Simulation summary

## K2NiF4-type Ca2SiO4, biaxially strained by -1% in the (110) plane
r2SCAN meta-GGA results
V/N: 10.5 Å³ per atom
observed: unstrained Ca2SiO4 (P21/c): volume = 12.33 Å³/atom (diffraction)

## SnCuAg2 (space group Pmm2), [001] axis strained uniaxially by +1%
r2SCAN meta-GGA results
V/N: 17.4 Å³ per atom

## TiSi2O6 (space group C2), biaxially strained by -1.6% in the (001) plane
DFT (PBEsol) results
V/N: 14.2 Å³ per atom

## Mo2W3HfN6 (space group P-3m1)
RPBE results
V/N: 10.6 Å³ per atom

## TaZrSi (space group Ima2)
r2SCAN meta-GGA results
V/N: 17.5 Å³ per atom

## CeSrO3 (space group P3m1), biaxially strained by -1% in the (0001) plane
DFT (PBE) results
V/N: 15.6 Å³ per atom

## CsCl-type HgLu
RPBE results
V/N: 25.4 Å³ per atom
observed: volume = 23.46 Å³/atom (diffraction)

## ordered Sn0.5Ge0.5N (space group I-42d)
optB88-vdW results
V/N: 15.2 Å³ per atom

## GaAl2P2As (space group P3m1)
GFN1-xTB (tight binding) results
V/N: 21.9 Å³ per atom

## GeSe (space group P63/mmc)
DFT-LDA results
V/N: 21.3 Å³ per atom
observed: GeSe (Pnma): volume = 22.91 Å³/atom (diffraction)

## IrNiGe2 (space group Pmn21), +1% biaxial strain in the (001) plane
PET-OMAD-S (machine-learned potential) results
V/N: 14.5 Å³ per atom

## AlCu2Ti3 (space group Pmmn), [010] axis strained uniaxially by +1.6%
DFT-LDA results
V/N: 14.1 Å³ per atom

## ordered W0.5Mo0.5O3 (space group Fm-3m), [111] axis strained uniaxially by +0.5%
PET-OMat-S (machine-learned potential) results
V/N: 14.1 Å³ per atom

## NiAs-type MoN (space group P63/mmc), +1% uniaxial strain along [1-100]
DFT (PBE) results
V/N: 10.1 Å³ per atom
observed: unstrained MoN (P63mc): volume = 10.01 Å³/atom (diffraction)

## ordered Ge0.6Si0.4 (space group R3m)
GFN1-xTB (tight binding) results
V/N: 23.3 Å³ per atom

## karrooite (Ti2MgO5) (space group Cmcm), biaxially strained by +2% in the (100) plane
DFT (PBEsol) results
V/N: 11.6 Å³ per atom
observed: unstrained Ti2MgO5 (Cmcm): volume = 11.37 Å³/atom (diffraction)

## Pt2ZrSe6 (space group P-3m1), [1-100] axis strained uniaxially by +2%
PBE+D3(BJ) results
V/N: 21.6 Å³ per atom

## ordered CdSe0.25Te0.75 (space group P3m1), biaxially strained by -2% in the (0001) plane
MACE-MPA-0 (machine-learned potential) results
V/N: 34.3 Å³ per atom

## AgTaO3 (space group Pm-3m), -3% biaxial strain in the (001) plane
CHGNet 0.3.0 (machine-learned potential) results
V/N: 12.3 Å³ per atom
observed: unstrained AgTaO3 (R3c): volume = 12.10 Å³/atom (diffraction)

## NiO (space group Fm-3m), at 15 GPa
MACE-MPA-0 (machine-learned potential) results
V/N: 8.9 Å³ per atom
observed: NiO (Fm-3m) at ambient pressure: volume = 9.12 Å³/atom (diffraction)

## cubic TiBaO3 (space group Pm-3m), [111] axis strained uniaxially by -3.6%
rigid-ion Morse (force field) results
V/N: 12.5 Å³ per atom
observed: unstrained TiBaO3 (Pm-3m): volume = 12.89 Å³/atom (diffraction)

## Bi2Pd2Ba (space group P4/mmm)
DFT (PBEsol) results
V/N: 26.6 Å³ per atom

## Mn6O (space group P-31m)
WC results
V/N: 9.9 Å³ per atom

## KBr (space group Pm-3m)
PET-MAD-S 1.6 (machine-learned potential) results
V/N: 31.6 Å³ per atom
observed: KBr (Fm-3m): volume = 35.69 Å³/atom (diffraction)